Calculated properties

In the lab, unstrained GaS (hexagonal layered, P63/mmc) shows a smallest direct gap of 3.1 eV. GW (G0W0@PBE) gives hexagonal gallium(II) sulfide (+1.5% biaxial strain parallel to (0001)) a computed minimum direct band gap of 2.373 eV.
HSE06@PBE predicts that cubic perovskite CsHgF3 has a computed minimum direct band gap of 4.677 eV.
GW (G0W0@PBE) gives Mo2S3Se (P3m1) (-3% strain applied along the [0001] axis) (remark: doubtful) a computed minimum direct band gap of 1.776 eV.
optB88-vdW gives MgCrO4 (magnesium chromate) (Cmcm) (-1% strain applied along the [001] axis) a computed minimum direct band gap of 2.474 eV.
PBE+D3 predicts that KLaSn2O6 (I-42m) has a computed minimum direct band gap of 1.746 eV.
PBEsol+D3(BJ) gives Bi4SSe3I4 (Pm) a computed minimum direct band gap of 1.457 eV.
HSE gives Cd3ZnS3Se (R3m) a computed minimum direct band gap of 2.171 eV.
r²SCAN predicts that ZnSO4 (zinc sulphate) (F-43m) has a computed minimum direct band gap of 5.290 eV.
GGA-PBEsol predicts that LaTa3O9 (C2/m) (+1.6% uniaxial strain along [001]) has a computed minimum direct band gap of 2.442 eV.
r2SCAN+rVV10 predicts that Hf2ZrTiS8 (P2/m) (+3.38% shear, axes [010] and [001]) has a computed minimum direct band gap of 0.524 eV.
PBE0 predicts that CaZn2P2 (P-3m1) (-1.5% biaxial strain parallel to (10-10)) has a computed minimum direct band gap of 2.628 eV.
HSE predicts that Cd2Zn5STe6 (R3m) has a computed minimum direct band gap of 1.092 eV.
HSE predicts that Li3Ag5O4 (C2/m) has a computed minimum direct band gap of 1.937 eV.
GGA-PBEsol gives BaHF (barium hydride fluoride) (F-43m) a computed minimum direct band gap of 3.709 eV.
PBE0@PBE gives LiAu7O4 (C2/m) a computed minimum direct band gap of 2.056 eV.
Experimentally, SnSe (orthorhombic (GeS-type, Pnma)) has a smallest direct gap of 1.07 eV (single crystal, 20 K, photoreflectance). DFT-LDA predicts that β-tin monoselenide (Cmcm) (remark: doubtful) has a computed minimum direct band gap of 0.777 eV.
Experiment gives GeBi2Te4 (alloy, R-3m) a band gap of 0.18 eV (10 K, photon-energy-dependent ARPES). HSE gives GeBi2Te4 (I-4m2) (remark: doubtful: the step to a band edge, which was taken from another method's bands, may not hold here) a computed minimum direct band gap of 0.366 eV.
When AgAlSe2 (I-42d) at ambient pressure is measured, the band gap is 2.55 eV. HSE06@PBE gives chalcopyrite AgAlSe2 (I-42d) (at 6 GPa) a computed minimum direct band gap of 2.414 eV.
As measured, WMoS2Se2 (alloy, P63/mmc) has an optical gap of 1.74 eV (nanostructure, UV-Vis absorbance). HSE predicts that WMoS2Se2 (P3m1) has a computed minimum direct band gap of 1.958 eV.
DFT-LDA predicts that Sr2ZnMoO6 (Fm-3m) (+2% axial strain along [001] at fixed cross-section) has a computed minimum direct band gap of 2.234 eV.
Experiment gives unstrained InGaO3 (β-Ga2O3 type, C2/m) a band gap of 3.3 eV (approximate). GGA-PBEsol predicts that InGaO3 (R32) (-1% biaxial strain parallel to (0001)) has a computed minimum direct band gap of 1.824 eV.
r²SCAN gives Ba2TiSnO6 (P4/mmm) a computed minimum direct band gap of 3.014 eV.
GGA-PBE predicts that Rb2Li2AsBr (R3m) has a computed minimum direct band gap of 0.457 eV.
Experiment gives MgO (Fm-3m) a band gap of 7.7 eV (direct, optical). GW (G0W0@PBEsol) gives h-magnesium oxide a computed minimum direct band gap of 5.679 eV.
PBE+D3(BJ) predicts that SnPtS4 (P-3m1) has a computed minimum direct band gap of 1.339 eV.
HSE predicts that Ag5Ti2F13 (C2/m) has a computed minimum direct band gap of 3.575 eV.
DFT-LDA predicts that In8AsPSb6 (Imm2) (+1.5% uniaxial strain along [100], other dimensions held) (remark: doubtful: the gap is so narrow that the bands may be crossed or inverted) has a computed minimum direct band gap of 0.029 eV.
HSE06+D3(BJ) predicts that In5P2As2Sb (Imm2) has a computed minimum direct band gap of 0.547 eV.
As measured, unstrained Sc2Se3 (Fddd) has a band gap of 2.13 eV. PBE0 gives Sc2Se3 (scandium(III) selenide) (Pnma) (+2% biaxial strain parallel to (100)) a computed minimum direct band gap of 1.777 eV.
HSE06+D3(BJ) predicts that InGa3Se4 (P3m1) (+1.2% strain applied along the [11-20] axis) has a computed minimum direct band gap of 1.272 eV.
HSE06@PBE gives In3Al2Sb5 (C2) a computed minimum direct band gap of 0.907 eV.
AM05 predicts that SrAl2HfO6 (Imm2) (on the lattice of BaAl2HfO6) has a computed minimum direct band gap of 3.966 eV.